SevenNet-0 (machine-learned potential) predicts that IrO₂ (space group Fm3̄m, No. 225) (on the lattice of HfO2) has a longitudinal acoustic velocity (polycrystalline average) of 5.120 km/s, a polycrystalline transverse sound velocity of 2.454 km/s and a θ_D from elastic constants of 370.6 K.
r²SCAN predicts that Cd₆TeS₃Se₂ (space group Cm, No. 8) has a cell volume per atom of 28.0 Å^3/atom.
r²SCAN predicts that RuCo₂TiSi₈ (space group Pmmm, No. 47) (on the lattice of RuCo2NiSi8) has a density of states within about 0.4 eV of the Fermi energy of 0.428 states/eV per atom.
Experiment gives Ag2S (Fm-3m) a density of 6.68 g/cm³ (I, hi-argentite, cubic, 873 K) and a = 6.269 Å (high argentite, cubic). GGA-PBEsol gives Ag₂S (space group Fm3̄m, No. 225) a volumetric mass density of 7.291 g/cm^3, an average nearest-neighbor distance of 2.637 Å, a lattice parameter a of 6.089 Å and a shortest Ag nearest-neighbor distance of 2.637 Å.
r²SCAN gives ZrTi3Si4 (space group Cmc21) (-3% biaxial strain in the (100) plane) a density of states within about 0.4 eV of the Fermi energy of 0.331 states/eV per atom, an E_strained − E_unstrained of 26.95 meV atom⁻¹ and a mean biaxial stress (tension positive) of -9.859 GPa.
GGA-PBEsol predicts that Ag₂SeBr₆ (space group Fm3̄m, No. 225) has a volumetric mass density of 5.319 g/cm^3, an average nearest-neighbor distance of 2.739 Å, a lattice parameter a of 9.888 Å and a mean bond length between the Ag site and its 12 nearest neighbours of 3.496 Å.
GGA-PBE gives K4PbI6 (space group Pbam) a cell volume per atom of 44.1 Å^3/atom.
MACE-MPA-0 (machine-learned potential) predicts that ordered TiSi₀.₅Ge₁.₅ (space group C222, No. 21) has a relative energy E_rel (reference: C2 ordering) of -0.174 meV atom⁻¹.
WC gives HfCoNiSi2 (space group I-4m2) (-1.6% biaxial strain in the (001) plane) a theoretical bandgap of 0.00 eV.
vdW-DF gives ZnSiBi₂ (space group P4/mmm, No. 123) (remark: doubtful) a Fermi-surface average of v_F of 8.367 10⁵ m/s.
GGA-PBE predicts that Y2InGaO6 (space group P-6m2) has a cell volume per atom of 13.6 Å^3/atom.
LDA gives CuAlCl₄ (space group P2/m, No. 10) (-1.2% uniaxial strain along [100]) (remark: doubtful: it includes the strain energy of another functional's geometry) an E_strained − E_unstrained of -0.553 meV atom⁻¹.
PET-OMAD-S (machine-learned potential) predicts that TaSiC2 (space group R3m) has an arithmetic mean of the Voigt and Reuss shear moduli of 89.16 GPa, an isotropic Young's modulus in the Voigt–Reuss–Hill (VRH) scheme of 233.7 GPa, a single-crystal elastic constant C11 of 364.1 GPa, a single-crystal elastic constant C12 of 112.3 GPa, a single-crystal elastic constant C13 of 127.3 GPa and a single-crystal elastic constant C33 of 387.9 GPa.
GGA-PBEsol gives ordered PbZr₀.₅Ti₀.₅O₃ (space group Pmm2, No. 25) a cell volume per atom of 13.6 Å^3/atom.
HSE06@PBE gives cubic spinel ZnIn₂O₄ (+2.4% uniaxial strain along [001], other dimensions held) a theoretical bandgap of 2.49 eV.
In the lab, InP (F-43m) shows a volume of 25.41 Å³/atom (diffraction). RPBE gives rock-salt InP a cell volume per atom of 21.7 Å^3/atom.
PET-OMat-S (machine-learned potential) gives MnCoPt₃Ni₃ (space group P4̄m2, No. 115) an arithmetic mean of the Voigt and Reuss shear moduli of 82.51 GPa, an isotropic Young's modulus in the Voigt–Reuss–Hill (VRH) scheme of 214.5 GPa, a single-crystal elastic constant C11 of 250.6 GPa, a single-crystal elastic constant C12 of 151.2 GPa, a single-crystal elastic constant C13 of 138.3 GPa and a single-crystal elastic constant C33 of 252.7 GPa.
LAK gives MnPtNi₂ (space group C2/m, No. 12) a density of states within about 0.2 eV of the Fermi energy of 0.691 states/eV per atom, a Fermi-surface average of v_F of 3.657 10⁵ m/s, a spin polarisation near the Fermi level of -58.33 % and a largest single-site spin moment (m_max) of 3.895 Bohr magnetons.
rSCAN predicts that FeNiGe₂ (space group Pmc2₁, No. 26) has a magnetic moment of 0.41 Bohr magnetons per atom.
PBE+D3(BJ) gives ordered WS₀.₅Se₁.₅ (space group P3̄m1, No. 164) (at 0.5 GPa) a volume change of -0.934 %.
PW91 predicts that Si₈C₅Ge₃ (space group Cm, No. 8) (+2.4% uniaxial strain along [001]) has a density of states within about 0.4 eV of the Fermi energy of 0.129 states/eV per atom.
r²SCAN predicts that InAlB2N4 (space group Pm) (+1% biaxial strain in the (010) plane) has a d_max from B to its first coordination shell of 1.541 Å and a relative change in the (010) interplanar spacing of -0.260 %.
PBE+U predicts that Ni₂HfO₄ (space group P2₁, No. 4) has a lattice parameter a of 6.131 Å, a length of lattice vector b of 8.724 Å, a unit cell dimension c of 6.149 Å and a β (conventional cell) of 90.30 degrees.
GGA-PBE gives a 2D form of CrBr₃ (+1.5% biaxial strain in its plane) an ionization potential (IP) of 6.35 eV.
MACE-MPA-0 (machine-learned potential) gives ordered Hf₀.₅Zr₀.₂₅Ti₀.₂₅Se₂ (space group P4̄2m, No. 111) a cell volume per atom of 23.5 Å^3/atom.
PBE+D3 predicts that double perovskite Cs₂AgInBr₆ (space group Fm3̄m, No. 225) has an incompressibility of 26 GPa.
As measured, CaZrO3 (Pm-3m) has a volume of 12.99 Å³/atom (diffraction). GGA-PBE predicts that CaZrO3 (space group P3m1) has a cell volume per atom of 12.9 Å^3/atom.
HSE06@PBE gives NaLaHf₂O₆ (space group Amm2, No. 38) (at 6 GPa) a theoretical bandgap of 5.59 eV.
PBE+D3(BJ) predicts that ZrPtS₂Se₂ (space group Pm, No. 6) has a volumetric mass density of 6.718 g/cm^3, an average nearest-neighbor distance of 2.488 Å, a lattice parameter a of 5.769 Å, a length of lattice vector b of 3.668 Å, a unit cell dimension c of 5.940 Å and a β (conventional cell) of 90.97 degrees.
PET-OMat-S (machine-learned potential) gives HfZrCr₃N₅ (space group Imm2, No. 44) (remark: without LO-TO splitting) a maximum zone-center phonon frequency (no LO-TO splitting) of 609 cm⁻¹.
PBE+D3(BJ) gives rock-salt SnSb (+2.4% biaxial strain in the (001) plane) a lowest Γ-point phonon frequency excluding acoustic modes (imaginary reported as negative) of 47.84 cm⁻¹.
LDA predicts that ZrPtSi (space group P4₂/mmc, No. 131) (remark: doubtful: it includes the strain energy of another functional's geometry) has a relative energy E_rel (reference: F4̄3m ordering) of 447.1 meV atom⁻¹.